Calculated properties

HfIrNiSi₃ (No. 160) / r2SCAN / volume per atom 16 Å³/atom
NaCuMnTeSe (No. 156), superlattice with 2/2 periodicity / vdW-DF-C09 (remark: doubtful: it includes the strain energy of another functional's geometry) / ΔH_f -0.3 eV atom⁻¹
Y₄CdAuZn₂ (No. 10), superlattice with 2/2 periodicity / MACE-MPA-0 (machine-learned potential) / ΔH_f -0.5 eV atom⁻¹
ordered Hf₀.₅Zr₀.₅SnS₄ (No. 10), superlattice with 1/1 periodicity / rev-vdW-DF2 / volume per atom 23 Å³/atom
Li2TaNbFe2Sn2 (Pmn21), 2 + 2 superlattice / MACE-MPA-0 (machine-learned potential) / bulk modulus 176 GPa
TiGeO₄ (No. 141) / WC (remark: doubtful: it includes the strain energy of another functional's geometry) / ΔH_f -2.2 eV atom⁻¹
WGe₂ (No. 139) / r2SCAN / unit-cell parameter a 3.324 angstrom / length of lattice vector c 8.181 angstrom / mass density 12.09 g/cc / mean distance to the closest neighbouring atom 2.671 angstrom / mean separation ⟨d⟩ between tungsten and its 10 closest neighbors 2.712 angstrom [measured: a = 3.32, c = 8.192 Å (β, C11b MoSi2-type, high-pressure synthesised phase), density 12.1 g/cm³ (MoSi2 type, X-ray density, Ge-rich limit of homogeneity range, X-ray powder diffraction)]
YNiCuCd (No. 160) / WC / DOS near E_F (about ±0.4 eV) 0.609 states/eV per atom
Cu3FeS4 (P-43m) / HISS / volume per atom 20 Å³/atom
Mn2Rh2Co2AlGa (P-4m2), 1 + 1 superlattice / SOGGA / volume per atom 12 Å³/atom
MgYAu₂Zn₂ (No. 164) / r2SCAN / ΔH_f -0.6 eV atom⁻¹
Ta₄VW (No. 47), superlattice with 2/2 periodicity / r2SCAN / mass density 15.69 g/cc / mean distance to the closest neighbouring atom 2.764 angstrom / unit-cell parameter a 3.228 angstrom / lattice constant b 9.773 angstrom / length of lattice vector c 12.86 angstrom / mean separation ⟨d⟩ between vanadium and its 8 closest neighbors 2.754 angstrom
ordered Ta₀.₅Nb₀.₅N (No. 51), superlattice with 1/1 periodicity / PBEsol+DMFT / largest persistent d-electron local moment in the paramagnet 0.034 μB / instantaneous d-shell moment (maximum over sites) 1.566 μB / mass enhancement m*/m 1.039
Eu₂Li₂Te₂HF (No. 115), superlattice with 1/1 periodicity / PBEsol / transverse acoustic velocity v_T in polycrystalline form 2.101 km/s / Debye temperature Θ_D from the average sound velocity 254.8 K
antifluorite Mg₂Si / OFR2 / ΔH_f -0.2 eV atom⁻¹ [measured: formation enthalpy -67 kJ/mol, or -0.23 eV/atom]
MnCrS₄ (No. 187), superlattice with 1/1 periodicity / HLE17 / DOS near E_F (about ±0.4 eV) 0.410 states/eV per atom / spin polarization near E_F 65.63 % / maximum spin magnetic moment on a single atom 3.348 μB
Ni₃GeTe₂, 2D slab / LDA (remark: doubtful: it includes the strain energy of another functional's geometry) / ΔH_f -0.3 eV atom⁻¹
NbMoRu₂Co₂ (No. 164), superlattice with 2/2 periodicity / MACE-MPA-0 (machine-learned potential) / volume per atom 14 Å³/atom
Pt₄CoNi (No. 129), superlattice with 2/2 periodicity / PBEsol / bulk modulus 263 GPa
HgAsP (No. 24) / r2SCAN / DOS near E_F (about ±0.4 eV) 0.113 states/eV per atom
CuSF (No. 12) / SCAN+rVV10 / theoretical energy band gap 0.0 eV
Rb₂ZrBr₆ (No. 225) / LDA (remark: doubtful) / conduction-band effective mass 0.90 m_0
HfZrTi2Te8 (P2/m), 2 + 2 superlattice / r²SCAN+D3(BJ) / ΔH_f -0.9 eV atom⁻¹
LaCuHg₂ (No. 63) / r2SCAN / volume per atom 24 Å³/atom
Rb₂Pb₂AsBi (No. 156) / r2SCAN / ΔH_f -0.4 eV atom⁻¹
Mn2FeIr2CoAlGa (Pmm2), 1 + 1 superlattice / LDA / net magnetization 0.9 μB per atom
ordered Nb₂Te₂Se₀.₅S₀.₅ (No. 8), superlattice with 1/1 periodicity / r2SCAN / ΔH_f -0.7 eV atom⁻¹
FeNi₄ (No. 87) / r2SCAN / net magnetization 1.1 μB per atom [measured: Fe0.2Ni0.8 (alloy, Fm-3m): saturation moment per atom 1.06 μB (magnetization below 5 K)]
Ni₂Sn₃ (No. 164) / PBEsol+DMFT / largest persistent d-electron local moment in the paramagnet 0.055 μB / instantaneous d-shell moment (maximum over sites) 0.948 μB / mass enhancement m*/m 1.173
Pd₂NiPtSi₂ (No. 11), superlattice with 4/4 periodicity / MACE-MPA-0 (machine-learned potential) / ΔH_f -0.6 eV atom⁻¹
LaZnGa₂Ge (No. 107) / PBEsol / volume per atom 20 Å³/atom
Au3GaTe4 (I-42m) / r2SCAN / DOS near E_F (about ±0.4 eV) 0.476 states/eV per atom